DFT results

We ran HSE06 hybrid DFT on the (10-10) facet of Sc$_3$FeIn$_3$Ge$_2$ (P-62m) (t$_{film}$ = 18.3 Å) and found that its workfunction is 3.36 eV.

We ran HSE06 hybrid DFT on the (010) facet of Cu$_2$SnS$_3$ (dicopper tin trisulfide) (Imm2) (t$_{film}$ = 22.8 Å) and found that its IP is 5.38 eV. Experiment gives Cu2SnS3 (Cc) an ionisation energy of 5.18 eV (powder, photoemission yield spectroscopy).

We ran r2SCAN+D3(BJ) on the (001) facet of TiVGe (I4/mmm) (t$_{film}$ = 6.9 Å) and found that its calculated energy gap is 0.00 eV.

We ran r2SCAN meta-GGA on a neutral Cu vacancy (VCu) (site 3 of 5) in SrMgCu$_{10}$ (Pmmm) (24-atom supercell, elemental reference states) and found that its formation enthalpy is 0.94 eV.

We ran mBEEF on the (10-10) facet of Hf$_3$RhPd$_2$Al$_3$ (P-62m) (t$_{film}$ = 12.4 Å) and found that its density of states within about 0.2 eV of the Fermi energy is 0.654 states/eV per atom.

When a neutral As-on-P antisite (AsP) (site 1 of 4) in In$_5$GaP$_4$As$_2$ (P3m1) (36-atom simulation cell) is calculated with r2SCAN0, the calculated maximum bandgap in the neighbourhood of the Fermi energy is 1.859 eV and the calculated energy gap between occupied and unoccupied states is 1.859 eV.

When an Al-on-Zn substitution (AlZn) in SrMgZn$_2$F$_8$ (Cmmm) (1 out of 8) is calculated with MACE-MPA-0 (machine-learned potential), the energy of substitution is -4.22 eV.

When a neutral Ti vacancy (VTi) (6-fold site) in Ti$_3$Nb$_3$Si$_4$ (Amm2) (30-atom simulation cell) is calculated with DFT (PBEsol), the density of states within about 0.4 eV of the Fermi energy is 0.559 states/eV per atom.

When MgTi$_2$Pt$_2$CuZn$_2$ (P-4m2) is calculated with DFT (PBEsol), the density of states within about 0.4 eV of the Fermi energy is 0.543 states/eV per atom.

When the (010) facet of ordered In$_{0.6}$Ga$_{0.4}$P$_{0.6}$Sb$_{0.4}$ (Cm) (t$_{film}$ = 8.4 Å) is calculated with HISS, the calculated smallest direct gap is 2.003 eV.

We ran r2SCAN+SOC on Ti3MoPt (Cmcm) and found that its density of states within about 0.2 eV of the Fermi energy is 0.703 states/eV per atom.

We ran r2SCAN+rVV10 on the (100) facet of Al$_3$As$_2$Sb (Pmn2$_1$) (t$_{film}$ = 12.4 Å) and found that its E$_{vac}$ − E$_{CBM}$ is 4.23 eV.

We ran optB88-vdW on the (10-10) facet of Ba$_2$MgF$_6$ (P-3m1) (t$_{film}$ = 19.9 Å) and found that its IP is 5.99 eV.

We ran BLYP on a neutral Xe interstitial in Sc2AgSi2 (P4/mbm) (30-atom cell) and found that its density of states within about 0.4 eV of the Fermi energy is 0.427 states/eV per atom.

We ran r2SCAN meta-GGA on the (100) facet of Na$_2$TlNbO$_4$ (I-42m) (t$_{film}$ = 8.8 Å) (remark: doubtful: it includes the strain energy of another functional's geometry) and found that its γ$_{surf}$ is 0.57 J m-2.

We ran r2SCAN meta-GGA on GeSi7 (C2/m) and found that its density of states within about 0.4 eV of the Fermi energy is 0.426 states/eV per atom.